Compound & Space group & System & Functional & Remark & Result & measured \\
\hline
half-Heusler NiZrGe & - & - & DFT (PBEsol) & - & C44 85.53 GPa & - \\
ZrNb2TiSi4 & Pmm2 & - & DFT (PBE) & - & average volume per atom 16 A^3/atom & - \\
ordered Ge₀.₈₁₂₅Si₀.₁₈₇₅ & Cm & - & DFT (PBE) & doubtful: the gap is so narrow that the bands may be crossed or inverted & calculated band gap 0.1 eV & - \\
W2CrAlN2 & P4mm & -1% biaxial strain in the (001) plane & DFT (r2SCAN) & - & density of states N(E) averaged over approximately EF ± 0.2 eV 0.568 states/eV per atom & - \\
Ni₃CaBa₂O₆ & Fmmm & - & PBE+U & - & lattice parameter along the a axis 8.626 angstrom; cell length b 11.63 angstrom; length of lattice vector c 14.44 angstrom & - \\
BiSbSe₄ & P6̄m2 & - & PBE+D3(BJ) & - & average volume per atom 26 A^3/atom & - \\
Hf₂PbSrSe₆ & Amm2 & - & DFT (r2SCAN) & - & direction-averaged hole mass mh (harmonic mean) 0.286 m_0 & - \\
cubic strontium titanium oxide & Pm3̄m & [001] axis strained uniaxially by +2% & DFT (PBE) & - & frequency of the lowest Γ-point optical mode (negative values denote imaginary frequencies) -210.3 1/cm & - \\
B₂PN & - & nanosheet, biaxial strain ε∥ = +1.5% & MACE-MPA-0 (machine-learned potential) & doubtful: it relaxed to a cell whose proportions differ from the given one's by over 8%; without LO-TO splitting & highest phonon wavenumber at q = 0 (without LO–TO splitting) 917 1/cm & - \\
Zr₂HfSr₃O₉ & P4/mmm & under uniaxial strain of +2% in the [001] direction, other dimensions fixed & DFT (r2SCAN) & - & direction-averaged hole mass mh (harmonic mean) 1.327 m_0; E(ε) − E(0) 5.566 meV per atom; σ_uniaxial (tensile > 0) 6.368 GPa & - \\
zinc-blende Si₀.₅Sn₀.₅ & - & under 2 GPa & DFT (r2SCAN) & - & average volume per atom 26 A^3/atom & - \\
InNi₂Er₅ & I4/mcm & - & DFT (PBE) & - & lattice parameter along the a axis 7.602 angstrom; length of lattice vector c 13.28 angstrom & a = 7.546, c = 13.233 Å (polycrystal, powder XRD) \\
MoTi & Cmmm & - & DFT (PBE) & - & lattice parameter along the a axis 3.174 angstrom; cell length b 4.668 angstrom; length of lattice vector c 4.304 angstrom; crystallographic density Dx 7.489 g/cc; mean nearest-neighbour (NN) spacing 2.674 angstrom; smallest first-neighbour distance of titanium 2.674 angstrom & - \\
ordered Ge₀.₂₅Si₀.₇₅ & R3m & - & PET-MAD-S 1.6 (machine-learned potential) & without LO-TO splitting & highest phonon wavenumber at q = 0 (without LO–TO splitting) 495 1/cm & Ge0.25Si0.75 (diamond-type random alloy, Fd-3m): highest zone-centre phonon 502 cm⁻¹ (film, 300 K, Raman scattering) \\
NbLuO₂Se₂ & P4̄m2 & under 4 GPa & DFT (LDA) & - & lattice parameter along the a axis 3.454 angstrom; length of lattice vector c 8.736 angstrom; crystallographic density Dx 7.293 g/cc; mean nearest-neighbour (NN) spacing 2.230 angstrom; smallest first-neighbour distance of selenium 2.410 angstrom; d_max from Se to its first coordination shell 2.410 angstrom & - \\
ordered Hg₀.₂₅Zn₀.₇₅S₀.₅Se₀.₅ & P3m1 & - & MACE-MPA-0 (machine-learned potential) & - & frequency of the lowest Γ-point optical mode (negative values denote imaginary frequencies) 31.44 1/cm & - \\
ZnGeCl₆ & - & nanosheet & PBE+SOC & - & calculated direct gap Eg,dir 2.693 eV & - \\
ordered Si₀.₅Ge₀.₅ & Pmna & (001) plane strained biaxially by -1% & DFT (PBEsol) & - & calculated direct gap Eg,dir 0.495 eV & - \\
iron ditelluride (FeTe₂) & P6₃/mmc & - & DFT (LDA) & doubtful: it includes the strain energy of another functional's geometry & ΔE relative to Pnnm 233.9 meV per atom & - \\
SnSi₂ & Imm2 & - & DFT (PBE) & - & formation energy from the elements 0.1 eV atom⁻¹ & - \\
RuIrSi4 & P4/mmm & - & DFT (PBEsol) & - & density of states N(E) averaged over approximately EF ± 0.2 eV 0.547 states/eV per atom & - \\
calcium selenate (CaSeO₄) & I4₁/a & constrained to the CaMoO₄ lattice & HSE06@PBE & - & calculated direct gap Eg,dir 5.158 eV & - \\
Nb₂Ta₂HfN₅ & I4/mmm & - & DFT (PBE) & doubtful: it includes the strain energy of another functional's geometry & formation energy from the elements -1.3 eV atom⁻¹ & - \\
Ga₆Cr₂V₃ & Pmmn & - & DFT (PBE) & - & formation energy from the elements -0.1 eV atom⁻¹ & - \\